Within r²SCAN, barium lead palladium fluoride (BaPbPdF6) (space group #41) is found to have a volume per atom of 17 Å³/atom.

PdPt3Ga4 intermetallic (space group #146) was studied in r²SCAN, where its volume per atom equals 15 Å³/atom.

Within r²SCAN, calcium germanide (CaGe) (space group #63) is found to have a volume per atom of 25 Å³/atom.

Within r2SCAN+rVV10, (NH4)2CuBr4·2H2O (space group #136) is found to have a volume per atom of 12 Å³/atom. In the lab, (NH4)2CuBr4·2H2O (P42/mnm) shows a volume of 12.20 Å³/atom (diffraction).

Ca3PdZn intermetallic (space group #11) was studied in r²SCAN, where its volume per atom equals 27 Å³/atom.

Within r²SCAN, lanthanum hafnium germanide (LaHfGe) (space group #139) is found to have a volume per atom of 26 Å³/atom.

CaLaMg2 intermetallic (space group #123) was studied in r²SCAN, where its volume per atom equals 32 Å³/atom.

Within r²SCAN, Cs4CaPu3O12 (space group Im-3m) is found to have a volume per atom of 17 Å³/atom.

C20H20I3N4O2Re (space group #2) was studied in r2SCAN+rVV10, where its volume per atom equals 13 Å³/atom.

Sr3Pd7Cu2 (space group R-3m) was studied in r²SCAN, where its volume per atom equals 19 Å³/atom.

Within r2SCAN+rVV10, C22H32CdN12O10 (space group #2) is found to have a volume per atom of 9 Å³/atom.

Within r²SCAN, francium beryllium fluoride (FrBeF3) (space group #62) is found to have a volume per atom of 19 Å³/atom.